Simulation summary

Crystal, Space group, Theory, Electronic band gap at the r2SCAN level without SOC [eV], measured
Y₃TeI₇, P3m1, DFT (r2SCAN), 2.51, -
LaICl2, P21/m, DFT (r2SCAN), 3.13, -
Rb2Au2ZrTe4, C222, DFT (r2SCAN), 1.43, -
Ba2CoPaO6, Fm-3m, DFT (r2SCAN), 2.06, -
C₁₈H₁₆ClN₃O₂, P1̄, DFT (r2SCAN), 3.13, -
Pb₄SnS₅, I4/mmm, DFT (r2SCAN), 0.21, "Pb0.8Sn0.2S (alloy, Pnma): band gap = 1.22 eV (295 K, diffuse reflectance)"
ZnBeSe2, I-42d, DFT (r2SCAN), 3.16, -
C₉H₄S₄, C2/c, DFT (r2SCAN), 2.13, -
LiTlTe₂, I4̄2d, DFT (r2SCAN), 1.07, -
AgGa₂Te₃I, Cm, DFT (r2SCAN), 0.85, -
Rb2CeUN4, P2/m, DFT (r2SCAN), 1.23, -
LaClF2, Cmcm, DFT (r2SCAN), 5.03, -
AgB₂AsO₆, C2/c, DFT (r2SCAN), 2.21, -
Ca₅Te₄Se, Immm, DFT (r2SCAN), 1.91, -
SrCaB₅O₉Cl·H₂O, P1, DFT (r2SCAN), 6.08, -
elpasolite Cs₂NaYBr₆, Fm3̄m, DFT (r2SCAN), 4.71, -
C₁₂H₁₈O₄, Cc, DFT (r2SCAN), 3.84, -
RaMg₂Sb₂, P3̄m1, DFT (r2SCAN), 1.25, -
CsCuHgS₂, P2/c, DFT (r2SCAN), 1.84, -
Cs3SbO4, Pnma, DFT (r2SCAN), 3.64, -
RbInSnCl₆, P312, DFT (r2SCAN), 3.07, -
KCuThS₃, Cmcm, DFT (r2SCAN), 2.26, "optical gap = 2.95 eV (at an unstated temperature, by optical spectroscopy)"
MoFeSn, F4̄3m, DFT (r2SCAN), 0.10, -
Ca₅GaBr₅, C2/m, DFT (r2SCAN), 0.74, -